Calculated properties

Formula & Symmetry & Method & Result & observed \\
\hline
monoclinic AlRu$_{3}$Sb$_{4}$ & P2/m, No. 10 & r2SCAN+rVV10 & volumetric mass density 8.78 g/cm3; signed distance to the hull of all other phases (positive above) 74 meV per atom; energy of cohesion 4.70 eV/atom; DOS at E$_{F}$ 0.17 per eV per atom & - \\
orthorhombic AgAsSe$_{3}$ & P2$_{1}$2$_{1}$2$_{1}$, No. 19 & r2SCAN+rVV10 & volume per atom 26 Å^3/atom & - \\
hexagonal C$_{2}$Hf$_{2}$MgTa$_{2}$ & P6$_{3}$/mmc, No. 194 & r2SCAN & volume per atom 16 Å^3/atom & - \\
monoclinic Mn$_{2}$O$_{3}$ & C2/c, No. 15 & r2SCAN+U & volume per atom 14 Å^3/atom & Mn2O3 (Ia-3): volume = 10.48 Å³/atom (diffraction) \\
Er4MgCo & F-43m & r2SCAN & volumetric mass density 8.38 g/cm3; DOS at E$_{F}$ 0.96 per eV per atom & - \\
monoclinic CuF$_{2}$MgO & P2/m, No. 10 & r2SCAN & maximum on-site magnetic moment 0.60 μ_B; saturation magnetization 0.00 T; energy advantage of parallel spin alignment over the best alternative arrangement -45 meV per magnetic atom & - \\
triclinic Au$_{2}$CSe & P1, No. 1 & r2SCAN+rVV10 & ΔE$_{f}$ 0.0 eV/atom & - \\
hexagonal Mg$_{2}$O$_{8}$V$_{3}$ & P6$_{3}$mc, No. 186 & r2SCAN+U & ΔE$_{f}$ -2.6 eV/atom & - \\
LiMgMn3Si8B48 & Pm & r2SCAN & energy advantage of parallel spin alignment over the best alternative arrangement 6 meV per magnetic atom & - \\
rhombohedral Ba$_{2}$O$_{6}$PdTh & R-3, No. 148 & r2SCAN & ΔE$_{f}$ -2.7 eV/atom & - \\
Cs7Sn7SbSe12 & R3 & rev-vdW-DF2 & volume per atom 38 Å^3/atom & - \\
triclinic Al$_{2}$Ge$_{2}$O$_{7}$ & P1, No. 1 & PBEsol & ΔE$_{f}$ -2.3 eV/atom & - \\